Simulation summary

1. cadmium phosphide CdP<sub>2</sub> (space group I4<sub>1</sub>22, tetragonal): r2SCANh calculated least direct gap 2.24 eV, density 4.32 g/cm³, energy above competing phases 22 meV/atom [experimental value: CdP2 (P43212): band gap 2.02 eV (single crystal, 293 K); CdP2 (α, Pna21): density 4.19 g/cm³ (single crystal, directly measured density)]
2. CdHgAs<sub>2</sub>P<sub>2</sub> (space group Pc, monoclinic): HSE calculated least direct gap 1.57 eV
3. Ca<sub>3</sub>Ge<sub>2</sub>Cl<sub>12</sub> (space group C2/m, monoclinic): HSE calculated least direct gap 4.88 eV
4. Ta<sub>4</sub>CoLiK<sub>6</sub>O<sub>12</sub>F<sub>6</sub> (space group P-3m1, trigonal): HSE calculated least direct gap 4.17 eV, calculated band gap with spin-orbit coupling 4.16 eV